{"compound": "W3GeSi2", "space_group": "P4/mmm", "method": "TM", "remark": "doubtful: it includes the strain energy of another functional's geometry", "formation energy [eV per atom]": 0.09}
{"compound": "bismuth trifluoride", "space_group": "Cmcm", "method": "PBEsol+D3(BJ)", "volume [Å³ per atom]": 13.2, "expt.": "BiF3 (Fm-3m): volume = 12.09 Å³/atom (295 K, diffraction)"}
{"compound": "CsTaOBr4", "space_group": "C2", "method": "r2SCAN", "formation energy [eV per atom]": -1.88}
{"compound": "TiTa2W", "space_group": "P4/mmm", "system": "on the lattice of TiTa2Cr", "method": "HSE06", "lowest optical phonon at the zone centre (negative if imaginary) [cm⁻¹]": 84.60}